Calculations on Ba3SbBO3 [P6_3/mmc, #194] with the study of doping limits (r²SCAN+rVV10, against HSE06's band edges) yield an upper limit of the Fermi level under n-type doping, measured down from the CBM of -0.29 eV.
Calculations on YLiS2 [C2/m, #12] with r2SCAN yield a r2SCAN high-frequency relative permittivity of 5.55.
With r²SCAN+U, we obtain for Ca8Ni15SiO24(O2)8 [Pm] (remark: the magnetic order is undecided) a magnetic moment of 0.00 Bohr magnetons per atom.
Calculations on the (010) surface of Bi23MoAs8Te24 [Cm] with r²SCAN+rVV10 yield a surface energy σ of 0.49 J m⁻².
Calculations on the (111) surface of Pt3Al [Pm-3m] with r2SCAN yield a surface energy σ of 1.78 J m⁻².
When Au (Fm-3m) is measured, the shear modulus is 27 GPa and the Young's modulus is 78 GPa (293 K). Calculations on gold [R-3m, #166] with r²SCAN+rVV10 yield a G-modulus of 18 GPa and a Young's modulus of elasticity of 51 GPa.
Calculations on ThCeO4(01-12) [R-3m, #166] with r²SCAN+rVV10 yield a surface energy σ of 1.11 J m⁻².
Calculations on CaUO4 [Fd-3m] with r2SCAN yield a magnetic moment of 0.00 Bohr magnetons per atom.
With r2SCAN, we obtain for GaNi2Si2 [P4/mmm, #123] a magnetic moment of 0.00 Bohr magnetons per atom.
Calculations on NdBCS [Cmce, #64] with r2SCAN yield an average volume per atom of 14.9 Å^3/atom.
Calculations on the (321) surface of Ta6NiOs [Pm-3] (no spin) with r2SCAN yield a vacuum work function of 4.04 eV.
With r2SCAN, we obtain for Bi4PdO13S2 [P-4, #81] a G-modulus of 15 GPa and a Young's modulus of elasticity of 37 GPa.